formula; space group; case; theory; remark; result; lab value
rocksalt barium monosulfide; No. 225; +2% uniaxial strain along [001]; DFT-PBE; -; computed E_g (direct) 2.313 eV; unstrained BaS (NaCl type, Fm-3m): smallest direct gap 3.94 eV (single crystal, 2 K, direct gap at X point)
TiNiSi4; R-3m; -4.5% uniaxial strain along [1-100], other dimensions held; SevenNet-0 (machine-learned potential); -; "total energy per atom referenced to zero strain 18.43 meV per atom; axial stress under uniaxial loading (tensile positive) -8.976 GPa"; -
Sr6Y2V4O15; C2; -; DFT (r2SCAN); -; net magnetic moment μ 0.00 Bohr magnetons per atom; -
hexagonal WMoS2Te2; No. 187; -; r2SCAN+rVV10; -; bulk elastic modulus 50 GPa; -
GaP; P63/mmc; -; DFT (LDA); -; "isotropic shear modulus μ (Hill approximation) 19.35 GPa; Young's modulus (Voigt–Reuss–Hill average) 50.73 GPa; single-crystal elastic constant C11 205.6 GPa; single-crystal elastic constant C12 106.0 GPa; single-crystal elastic constant C13 3.81 GPa"; "GaP (F-43m): Young's modulus 140 GPa; GaP (zincblende, F-43m): shear modulus 58 GPa (isotropic polycrystal average)"
InAlBi2; R3m; on the lattice of InAlSb2; PBE+D3; -; "isotropic shear modulus μ (Hill approximation) 17.49 GPa; Young's modulus (Voigt–Reuss–Hill average) 47.63 GPa; single-crystal elastic constant C11 84.27 GPa; single-crystal elastic constant C12 46.84 GPa; single-crystal elastic constant C13 40.88 GPa; single-crystal elastic constant C33 91.09 GPa"; -
hexagonal ReGa2; No. 194; -; DFT (LDA); -; computed VBM–CBM gap 0.00 eV; -
Cd4Mn2S3Se3; P3m1; -; DFT (r2SCAN); -; "directional harmonic mean hole mass ⟨1/m_h*⟩⁻¹ 0.442 m_e; maximum local spin moment 4.462 Bohr magnetons"; -
trigonal YInAl2O6; No. 164; on the lattice of ScInAl2O6; hybrid DFT (HSE06); -; computed VBM–CBM gap 4.82 eV; -
orthorhombic ordered Zr0.5Ti0.5O2; No. 65; -; hybrid DFT (HSE06); -; computed VBM–CBM gap 3.63 eV; Zr0.5Ti0.5O2 (alloy, Pbcn): band gap 3.65 eV (diffuse reflectance at room temperature)
L12 Au3Cu; -; +1.5% biaxial strain in the (001) plane, other dimensions held; PBEsol+D3(BJ); doubtful; average DOS within approximately ±0.2 eV of the Fermi level 0.247 states/eV per atom; -
rock-salt LiCl; Fm-3m; +2% biaxial strain in the (001) plane, other dimensions held; PBE+D3(BJ); -; lowest q = 0 optical phonon frequency ν_opt (minus sign if imaginary) 177.6 cm⁻¹; -
hexagonal nickel trialuminide; No. 187; -; MACE-MPA-0 (machine-learned potential); -; ΔH_f -0.21 eV per atom; NiAl3 (orthorhombic, Pnma): formation enthalpy -36 kcal/mol (298 K)
rhombohedral CoBi2GeO6; No. 146; -2.25% biaxial strain in the (0001) plane; DFT (r2SCAN); -; "average DOS within approximately ±0.2 eV of the Fermi level 0.645 states/eV per atom; spin polarization ratio near the Fermi energy -100 %; maximum local spin moment 2.616 Bohr magnetons"; -
rhombohedral Li16Ta2As8O; No. 148; -; DFT-PBEsol; -; volume 17.1 Å3/atom; -
SrCd2Sb2; P-3m1; -; DFT-PBEsol; doubtful; average DOS within approximately ±0.2 eV of the Fermi level 0.025 states/eV per atom; -